## CCr2Ga MAX phase
PET-MAD-S 1.6 (machine-learned potential) results
volume: 10.9 Å³ per atom

## LiRu2Sc4 (R-3m)
DFT-PBEsol results
volume: 18.4 Å³ per atom

## AgBaHfNaS4 (P-42_1m)
MACE-MPA-0 (machine-learned potential) results
volume: 26.5 Å³ per atom

## CaFe7O12 (Im-3)
optPBE-vdW results
remark: not the ground state
volume: 9.4 Å³ per atom

## Co3Sc2Si (P6_3/mmc)
hybrid DFT (HSE06) results
volume: 13.2 Å³ per atom
measured: volume = 13.96 Å³/atom (diffraction)

## Co3RuNi4Si4 (P-1), -2% biaxial strain in the (100) plane
MACE-MPA-0 (machine-learned potential) results
volume: 11.0 Å³ per atom

## IrPd4Zn5 (P4/mmm)
DFT (r2SCAN) results
volume: 13.9 Å³ per atom

## Ti2AlC MAX phase (P63/mmc), +2% uniaxial strain along [0001]
hybrid DFT (HSE06) results
volume: 13.9 Å³ per atom

## CoPd2Pt2 (I4/mmm), pressure: 15 GPa
SevenNet-l3i5 (machine-learned potential) results
volume: 13.7 Å³ per atom

## AuBr4Cl2CuRb2 (I4/mmm)
hybrid DFT (HSE06) results
volume: 31.9 Å³ per atom

## RuO2 (P42/mnm)
PET-OMAD-S (machine-learned potential) results
volume: 10.3 Å³ per atom
measured: volume = 10.45 Å³/atom (diffraction)

## Au3Ba2O6Y (P4/mmm)
DFT (r2SCAN) results
volume: 17.6 Å³ per atom

## AsAuCa (P-6m2)
PET-OMAD-S (machine-learned potential) results
volume: 22.1 Å³ per atom

## Ni4Sn4Y3 (Immm)
MACE-MPA-0 (machine-learned potential) results
volume: 20.1 Å³ per atom

## Ba2S2Te2Zr (I4/mmm), uniaxial strain ε = +3% along [001]
SevenNet-0 (machine-learned potential) results
volume: 33.0 Å³ per atom

## C4Pb7Si (P3m1), pressure: 4 GPa
r²SCAN+rVV10 results
volume: 22.2 Å³ per atom

## O4TaTi (I4_1/a), pressure: 20 GPa
DFT-PBEsol results
volume: 9.4 Å³ per atom

## ordered Rb1.5K0.5CdPb (Pm)
PET-OMAD-S (machine-learned potential) results
volume: 40.6 Å³ per atom

## S5SeV2Zr (Cm)
r²SCAN+rVV10 results
volume: 19.8 Å³ per atom

## ordered CaTe0.5Se0.5 (P4/mmm)
DFT (r2SCAN) results
volume: 27.2 Å³ per atom

## O6PbSn2Sr (P4/mmm), pressure: 6 GPa
DFT (r2SCAN) results
volume: 13.1 Å³ per atom

## C2SnTa4Zn (P-6m2)
DFT-PBEsol results
volume: 14.7 Å³ per atom

## Rh3Ni3Ru2Al8 (P4/mmm)
SevenNet-0 (machine-learned potential) results
volume: 13.1 Å³ per atom

## AgAl5Co2Ni2 (P2/m), pressure: 4 GPa
DFT-PBEsol results
volume: 12.1 Å³ per atom